Computed values

Task: estimate the r2SCAN meta-GGA result for orthorhombic Pd₃In₂As (Cmcm).
Answer: volume per atom 18.8 A^3/atom

Task: estimate the r2SCAN meta-GGA result for tetragonal YMnFeGe₂ (I4̄m2).
Answer: volume per atom 17.2 A^3/atom

Task: estimate the r2SCAN meta-GGA result for orthorhombic BaSn₂O₃ (Pnna).
Answer: volume per atom 20.9 A^3/atom

Q: What does r2SCAN meta-GGA give for hexagonal HfNiAs (P6̄m2)?
A: The volume per atom is 15.6 A^3/atom.

Task: estimate the r2SCAN+rVV10 result for rhombohedral Co(ClO₄)₂ (R3̄).
Answer: volume per atom 12.5 A^3/atom

Task: estimate the r2SCAN meta-GGA result for tetragonal Pd₆AlSe₂ (I4mm).
Answer: volume per atom 17.0 A^3/atom

Task: estimate the r2SCAN+U result for CaCo2O4 (Pnma).
Answer: volume per atom 9.3 A^3/atom

Q: What does r2SCAN meta-GGA give for monoclinic Y₆P₂SeS₃ (C2/m)?
A: The volume per atom is 22.2 A^3/atom.

Task: estimate the r2SCAN meta-GGA result for orthorhombic Pd₈In₂Ge (Immm).
Answer: volume per atom 16.2 A^3/atom

Q: What does r2SCAN meta-GGA give for orthorhombic V₆FePt (Amm2)?
A: The volume per atom is 13.3 A^3/atom.

Q: What does r2SCAN meta-GGA give for Au2TiSn (P4/mmm)?
A: The volume per atom is 18.4 A^3/atom.

Task: estimate the r2SCAN+rVV10 result for monoclinic Li(NH₃)₂Cl (C2/c).
Answer: volume per atom 10.4 A^3/atom

Task: estimate the r2SCAN meta-GGA result for tetragonal Mn₂Fe₂Co₂GaAl (P4̄m2).
Answer: volume per atom 12.0 A^3/atom

Q: What does r2SCAN+U give for triclinic V₄O₇F₅ (P1)?
A: The volume per atom is 12.2 A^3/atom.

Task: estimate the r2SCAN+U result for monoclinic Ag₃MnF₆ (P2₁/c).
Answer: volume per atom 13.8 A^3/atom

Q: What does r2SCAN meta-GGA give for orthorhombic SrZnO₂ (Pna2₁)?
A: The volume per atom is 15.7 A^3/atom.
Experimentally, SrZnO2 (Pnma) has a volume of 13.90 Å³/atom (diffraction).